First-principles data

Crystal	Symmetry	Case	Method	Remark	Result	experiment
MgSn5O6	P4mm	-1.5% biaxial strain in the (001) plane	r²SCAN+D3(BJ)	-	volume 17.0 Å³ per atom	-
MoCrB8	No. 12	at a pressure of 6 GPa	PET-OMat-S (machine-learned potential)	-	volume 7.8 Å³ per atom	-
Ti2CuAl3	No. 8	-1.5% biaxial strain parallel to (010)	MACE-MPA-0 (machine-learned potential)	-	volume 15.1 Å³ per atom	-
ordered ZnSe0.5Te0.5	No. 160	-1% biaxial strain parallel to (0001)	Stillinger-Weber (force field)	without LO-TO splitting	highest zone-center phonon frequency 318 cm⁻¹	-
Pb2TiNbO6	P4/mmm	at 2.5 GPa	WC	-	density of states within about 0.2 eV of the Fermi level 0.234 states/eV per atom	-
Co4B3	No. 15	-	PBEsol	-	net magnetic moment 0.13 μB per atom	-
ordered W0.5Mo0.5O3	No. 35	relaxed from Cmm2 form 1	PBE	-	formation energy -2.05 eV per atom	-
Al4P3N	P-43m	-	PBEsol	-	volume 17.4 Å³ per atom	-
BaCoSO	No. 63	uniaxial strain ∥ [010]: +2.25%	PBEsol	-	lattice constant a 3.851 Å; lattice constant b 12.78 Å; lattice constant c 5.997 Å; density 5.498 g/cm³; mean distance to the nearest neighbour 2.229 Å; shortest distance from S to its first shell of neighbours 2.264 Å	BaCoSO (Cmcm): a = 3.988, b = 12.755, c = 6.107 Å (X-ray powder diffraction, on the paper's own axes)
HfZr2SiO8	C222	-	MACE-MPA-0+D3(BJ) (machine-learned potential)	-	lowest optical phonon at the zone centre (negative if imaginary) 68.02 cm⁻¹	-
LuScSi2O7	C2	-2.25% uniaxial strain along [100], other dimensions held	PBE	doubtful	energy relative to the unstrained cell 6.146 meV/atom	-
Heusler TiNi2Al	-	-	PBE	-	lattice constant a 5.896 Å; density 6.231 g/cm³; mean distance to the nearest neighbour 2.553 Å	a = 5.86 Å (L2_1), density 6.38 g/cm³ (DO3)
delta-AuSn	No. 194	+3% biaxial strain parallel to (10-10)	r²SCAN	-	lattice constant c 5.768 Å; density 11.16 g/cm³; mean distance to the nearest neighbour 2.878 Å; shortest distance from Sn to its first shell of neighbours 2.878 Å; longest distance from Sn to its first shell of neighbours 2.900 Å; strain normal to the (10-10) plane -3.966 %	unstrained AuSn (δ, P63/mmc): a = 4.323, c = 5.517 Å, density 11700 kg/m³
PbAl2HfO6	No. 123	-	LAK	doubtful	hole mass (harmonic mean over directions) 0.533 m_e	-
Na2GeO3	Cmc21	+1.5% biaxial strain in the (001) plane	PBEsol	-	longest distance from O to its first shell of neighbours 1.836 Å; strain normal to the (001) plane -1.205 %	-
Sr2MnS4	No. 139	+3.6% biaxial strain parallel to (001)	revTPSS	-	density of states within about 0.2 eV of the Fermi level 0.493 states/eV per atom; spin polarisation near the Fermi level 6.98 %; largest spin moment on one atom 3.243 μB	-
YAlO3	No. 155	-	PBE	-	bulk modulus 171 GPa	YAlO3 (Pnma): bulk modulus 192 GPa
HfMoS4	-	2D form, in-plane strain: +2.25%, biaxial	PBEsol	-	work function 6.25 eV	-
K3Cu3As2	No. 166	+3% biaxial strain parallel to (0001)	PBE	-	volume 26.4 Å³ per atom	-
KMoAsCl2	P-6m2	-	LDA	-	theoretical band gap 0.00 eV	-
WReSeTe3	No. 156	-	rev-vdW-DF2	-	formation energy 0.02 eV per atom	-
NiMn2Se4	No. 227	-	SevenNet-0 (machine-learned potential)	-	volume 18.0 Å³ per atom	-
Sn	Fm-3m	-	PET-OMat-S (machine-learned potential)	-	bulk modulus 47 GPa	Sn (β, I41/amd): bulk modulus 58.2 GPa (293 K)
Ba2HfTe4	No. 139	biaxially strained by +2.4% in the (001) plane, cell otherwise fixed	PBEsol	doubtful	density of states within about 0.2 eV of the Fermi level 0.105 states/eV per atom	-
SrSnO3	No. 127	-	PBE	-	hole mass (harmonic mean over directions) 1.020 m_e	-
InVP2Cl2	No. 6	-	PBE+D3(BJ)	-	mean distance from the Cl site to its first shell of neighbours 2.644 Å	-
InGaSeTe	R3m	+3% biaxial strain in the (0001) plane	PBE+D3(BJ)	-	lowest optical phonon at the zone centre (negative if imaginary) 39.80 cm⁻¹	-
Ag3BO3	No. 167	-	PET-OMAD-S (machine-learned potential)	doubtful: it relaxed to a cell whose proportions differ from the given one's by over 8%	volume 13.1 Å³ per atom	volume 13.59 Å³/atom (diffraction)
Li4SrSe2I2	No. 123	uniaxial strain ∥ [110]: +2%	HSEsol	-	theoretical band gap 3.00 eV	-
tungstenite (WS2)	No. 194	-	GFN1-xTB (tight binding)	doubtful: it relaxed to a cell whose proportions differ from the given one's by over 8%; without LO-TO splitting	highest zone-center phonon frequency 450 cm⁻¹	highest zone-centre phonon 438.3 cm⁻¹ (powder, 300 K, infrared reflectance)
MgCuO2	No. 38	-	rev-vdW-DF2	-	density of states within about 0.2 eV of the Fermi level 0.407 states/eV per atom; mean Fermi velocity 3.266 10⁵ m/s	-
Ag3AlGa2S3Se3	No. 8	-	r²SCAN	-	density of states within about 0.4 eV of the Fermi level 0.457 states/eV per atom	-